First-principles data

PBEsol run on Ga2Li3Ni3 in Pmmm, orthorhombic finished: V/N = 11.7 Å³ per atom
MACE-MPA-0 (machine-learned potential) run on BaO6SrZr2 in R3m, rhombohedral, 10 GPa finished: V/N = 14.3 Å³ per atom
r2SCAN run on PSeSiTeY4 in P2/m, monoclinic finished: V/N = 25.5 Å³ per atom
PET-MAD-S 1.6 (machine-learned potential) run on Al6Sb5As in Cm finished: V/N = 28.3 Å³ per atom
BEEF-vdW run on WGe2 in I4/mmm finished: V/N = 15.5 Å³ per atom
PET-OMat-S (machine-learned potential) run on AlMo5 in Cmmm, orthorhombic, +0.75% biaxial strain parallel to (010) finished: V/N = 15.7 Å³ per atom
PET-OMAD-S (machine-learned potential) run on Au3InMg4 in R-3m, rhombohedral finished: V/N = 18.3 Å³ per atom
PBEsol run on C4CrTiV2 in R3m, rhombohedral, +0.75% biaxial strain parallel to (0001) finished: V/N = 8.9 Å³ per atom
r2SCAN run on HfSe6Sr2Ti in P4mm, tetragonal, 1.5 GPa finished: V/N = 26.1 Å³ per atom
SevenNet-l3i5 (machine-learned potential) run on CdPb2ZnO4 in Imm2, at 7.5 GPa finished: V/N = 15.6 Å³ per atom
r2SCAN run on Mg3Nb2S8 in C2/m, monoclinic finished: V/N = 22.1 Å³ per atom
PBEsol run on CoFe3Mn3Pt in P4mm, tetragonal, +1.5% biaxial strain parallel to (001) (remark: doubtful) finished: V/N = 11.3 Å³ per atom
PET-MAD-S 1.6 (machine-learned potential) run on PoZn in P6_3mc, hexagonal, +2% biaxial strain parallel to (0001) finished: V/N = 32.5 Å³ per atom; vs experimental value: unstrained PoZn (F-43m): volume = 31.39 Å³/atom (diffraction)
LDA run on AlFeReRu in F-43m, cubic finished: V/N = 12.7 Å³ per atom
SevenNet-0 (machine-learned potential) run on Cs2SeS2 in Cmc21, -1% uniaxial strain along [001] finished: V/N = 37.9 Å³ per atom
PBEsol run on Co4MnPb2Ti in P4/nmm, tetragonal finished: V/N = 13.9 Å³ per atom
PBEsol run on CsCuSe in P63/mmc finished: V/N = 27.4 Å³ per atom
SevenNet-l3i5 (machine-learned potential) run on RbRuO3 in R-3m finished: V/N = 15.8 Å³ per atom
PET-OMat-S (machine-learned potential) run on CuZnO2 in P3m1, -1% uniaxial strain along [1-100] finished: V/N = 12.0 Å³ per atom
r2SCAN run on LaAgAuGa2 in P4/nmm finished: V/N = 21.0 Å³ per atom
PBEsol run on BaPb2 in P6/mmm, hexagonal finished: V/N = 37.6 Å³ per atom
r2SCAN run on BiLaO6Ti2 in I4mm, tetragonal finished: V/N = 15.7 Å³ per atom
MACE-MPA-0 (machine-learned potential) run on Zn2GeSiAs4 in I-42m finished: V/N = 22.9 Å³ per atom
PBEsol run on AlHfZr in P6_3/mmc, hexagonal finished: V/N = 19.6 Å³ per atom
PBEsol run on PdCo2Pt5Ni2 in P2/m, +1% uniaxial strain along [100] finished: V/N = 13.4 Å³ per atom
B3PW91 run on HfN2OTi in I4mm, tetragonal finished: V/N = 15.6 Å³ per atom
PBEsol run on Th2NAsO in P1 finished: V/N = 19.4 Å³ per atom
LDA run on CSc2 in P-3m1, trigonal finished: V/N = 17.0 Å³ per atom
r2SCAN run on Al7Co2Mn2 in C2/m, monoclinic, -1% biaxial strain parallel to (001) finished: V/N = 13.4 Å³ per atom
PBEsol run on Sr3SnHf2O9 in P4/mmm, at 1.5 GPa finished: V/N = 13.5 Å³ per atom
HSE06 run on U2W in I4/mmm, tetragonal finished: V/N = 18.6 Å³ per atom
SG4 run on AgNi2Pd6Sn3 in C2/m, monoclinic finished: V/N = 15.2 Å³ per atom